| Compound | Space group | Case | experiment | Method | Volume [Å³ per atom] |
|---|---|---|---|---|---|
| rutile-type cobaltous fluoride | - | biaxially strained by -1.2% in the (001) plane | unstrained CoF2 (P42/mnm): volume 11.69 Å³/atom (diffraction) | PBE | 11.9 |
| Ta2Zr2CN3 | P4/mmm | at 8 GPa | - | PBE | 11.2 |